Simulation summary

Within GW (G0W0@PBEsol), RbLiPbF6 [P312] is found to have a calculated bandgap of 7.25 eV.
ZrRuCoAl [F-43m] was studied in SCAN (remark: doubtful: so small a gap may close between the k-points), where its calculated bandgap equals 0.08 eV.
Within HSE, LaInS2 [R-3m] (-1.5% biaxial strain in the (0001) plane) is found to have a calculated bandgap of 2.14 eV.
Within HSEsol+SOC, RbLiPtF6 [P312] is found to have a calculated bandgap of 4.73 eV.
Within HSE, In3Al4P4As3 [R3m] is found to have a calculated bandgap of 1.36 eV.
Within TPSS, TaNb3AsP3 [Cm] is found to have a calculated bandgap of 0.00 eV.
WMoC [Pca21] (-1.6% uniaxial strain along [001]) was studied in GGA-PBEsol, where its calculated bandgap equals 0.00 eV.
AlFe [Pm-3m] was studied in DFT-LDA, where its calculated bandgap equals 0.00 eV. In experiments on it, the band gap is 0 eV (metallic, no gap).
CsBe4As3 [P4/mmm] was studied in HSE, where its calculated bandgap equals 1.13 eV.
TiNb5Al2 [P-4m2] was studied in r²SCAN, where its calculated bandgap equals 0.00 eV.
GaIn3AlN5 [R3m] (on the lattice of ScIn3AlN5) was studied in HSE, where its calculated bandgap equals 1.03 eV.
NaCu2SbS4 [I-42m] was studied in SCAN0, where its calculated bandgap equals 2.17 eV.